Computed values

CdZnS2 in Pmc21, V on Zn's site | DFT-HSE06 | charge-state transition level (+/0) referenced to the VBM 1.74 eV | charge-state transition level (+/0) under the CBM 0.88 eV
triclinic InSe<sub>3</sub> in No. 1, N dopant on a Se site, site 1a at 0.98 0.73 0.35, in the growth that favours it most | r2SCAN+rVV10 with HSE06 band edges | defect formation enthalpy with the Fermi energy at midgap 2.95 eV
orthorhombic Fe<sub>5</sub>Al<sub>6</sub>(123) surface in No. 71, top layer Fe<sub>2</sub>Al<sub>3</sub>, then Fe | DFT-r2SCAN | atom-projected moment m of the Fe atoms closest to the surface 2.61 Bohr magnetons
hexagonal BaPdAs(10-10) surface in No. 187, top layer a half layer of Ba, then Pd and, on the other side, top layer a half layer of Ba, then As | r2SCAN+rVV10 | average surface energy of the two slab faces 1.17 J/m2 | average tensile surface stress (τ<sub>11</sub> + τ<sub>22</sub>)/2 -0.2 N/m
wurtzite AlN, Hf dopant on an Al site next to an O dopant on a N site | DFT-r2SCAN | E<sub>rel</sub> (lowest found at r = 3.08 Å, q = +2, zero at the nearest pair) 0.08 eV | E<sub>rel</sub> (lowest found at r = 3.64 Å, q = +2, zero at the nearest pair) -0.16 eV | E<sub>rel</sub> (lowest found at r = 4.37 Å, q = +2, zero at the nearest pair) -0.24 eV
cubic GaAs in No. 216, interstitial Ru (Ru<sub>i</sub>) diffusion, zinc-blende, q=+2 | DFT-HSE06 (remark: At the highest saddle the closed shell isn't the lowest electronic state; If the spin changes on the way, to 2 unpaired electrons, the barrier in r2SCAN in the smaller cell could be as low as 1.29 eV; If the spin changes on the way, to 4 unpaired electrons, the barrier in r2SCAN in the smaller cell could be as low as 1.36 eV) | E<sub>m</sub> (3D) 1.74 eV
Mo<sub>x</sub>Ru<sub>1−x</sub>S<sub>2</sub> (x = 0.65) in No. 160, chemically disordered alloy | r2SCAN+rVV10 | average first-neighbour Mo–S interatomic distance 2.41 Å | average first-neighbour Ru–S interatomic distance 2.37 Å
Y2SiO5 in P21/c, Zr on Y's site, site 4e at 0.03 0.13 0.23, in the growth that favours it most | r2SCAN with HSE06 band edges | E<sub>form</sub> at the VBM (q = +1) -3.56 eV | E<sub>form</sub> at the VBM (q = 0) 1.64 eV | E<sub>form</sub> at the VBM (q = -1) 7.34 eV
monoclinic Sr<sub>9</sub>Cu<sub>2</sub>Zn<sub>4</sub>O<sub>14</sub>(20-1) surface in No. 12, top layer a half layer of Sr, then SrZn | DFT-r2SCAN | energy of the lowest unoccupied surface state below the CBM 0.63 eV | half the trace of the surface stress tensor (tensile positive) 0.2 N/m
AgAuO2 in P21/c, interstitial Ag | DFT-HSE06 | charge-state transition level (+/0) referenced to the VBM 1.73 eV | charge-state transition level (+/0) under the CBM 0.08 eV
Ca3PN in Pm-3m | DFT-r2SCAN | atomic volume 20.8 Å^3/atom; vs lab value: volume = 21.16 Å³/atom (diffraction)
Mg2GeO4 in Fd-3m, (100) surface, ending in half a plane of Mg2O4 over Ge, from the bulk band edges | DFT-HSE06 | CBM depth below vacuum 4.80 eV